First-principles data

At the HSE level, cesium hexafluoroaurate(V) (R-3m) (+1% biaxial strain in the (0001) plane, other dimensions held) shows a theoretical energy band gap of 4.77 eV.

According to HSE, AuLaPdY (F-43m) (on the lattice of LaYIrPd) has a theoretical energy band gap of 0.00 eV.

At the HSE level, Al3CaFe2 (P4/mmm) (+3.38% shear strain between [110] and [001]) shows a theoretical energy band gap of 0.00 eV.

According to HSE, Hf2MoSi6 (C222) has a theoretical energy band gap of 0.00 eV.

According to DD-RSH-CAM, BI3 (P63/m) (at 8 GPa) has a theoretical energy band gap of 2.93 eV.

According to HSE06+D3(BJ), vanadium(V) sulfide (P21/m) has a theoretical energy band gap of 0.32 eV.

At the vdW-DF3-opt2 level, B2GaP3 (P3m1) (at 4 GPa) shows a theoretical energy band gap of 0.00 eV.

At the HSE level, F6InSbV (P3) (+2% biaxial strain in the (0001) plane, other dimensions held) shows a theoretical energy band gap of 2.64 eV.

According to GGA-PBEsol, BPt3Y (P4mm) has a theoretical energy band gap of 0.00 eV.

According to MS-PBEl, NaAgO2 (C2/m) has a theoretical energy band gap of 1.15 eV.

In experiments on BaZrS3 (Pnma), the band gap is 1.78 eV (powder, diffuse reflectance). At the DFT-LDA level, cubic perovskite barium zirconium trisulfide shows a theoretical energy band gap of 0.28 eV.

According to HSE12, HfK2Li2Se4 (C2/m) has a theoretical energy band gap of 2.19 eV.

According to GGA-PBEsol, tetragonal barium dioxide (-4.5% biaxial strain in the (110) plane, other dimensions held) has a theoretical energy band gap of 1.99 eV.

In the lab, unstrained BaTa2O6 (orthorhombic) shows a band gap of 4.1 eV. At the DD-r2SCANH level, barium metatantalate (P-31m) (+1.6% biaxial strain in the (0001) plane, other dimensions held) shows a theoretical energy band gap of 6.76 eV.

At the HSE level, Mg2S5SeSn4 (Pmm2) (on the lattice of Mg2Pb4S5Se) shows a theoretical energy band gap of 0.56 eV.

According to B3LYP, AsCsMg4P2 (P4/mmm) has a theoretical energy band gap of 2.49 eV.